{"compound": "hafnium titanate", "space_group": "P2/c, monoclinic", "method": "r2SCAN", "bulk modulus [GPa]": 166, "measured": "HfTiO4 (columbite-type (alpha-PbO2), disordered cations, Pbcn): bulk modulus 147 GPa (ceramic, 300 K, high-pressure x-ray diffraction)"}